## cubic spinel cadmium dichromium tetraoxide, FM spin arrangement
GGA-PBEsol results
cell volume per atom: 11.3 Å³ per atom
lab value: CdCr2O4 (Fd-3m): volume 11.34 Å³/atom (diffraction)

## CaCu5-type LaCo5 (P6/mmm)
GGA-PBEsol results
cell volume per atom: 13.8 Å³ per atom
lab value: volume 14.96 Å³/atom (diffraction)

## Co3NiCu3Zn (P-6m2), pressure: 6 GPa
MACE-MPA-0 (machine-learned potential) results
cell volume per atom: 11.2 Å³ per atom

## YInGa2O6 (P-3m1)
r²SCAN results
cell volume per atom: 11.9 Å³ per atom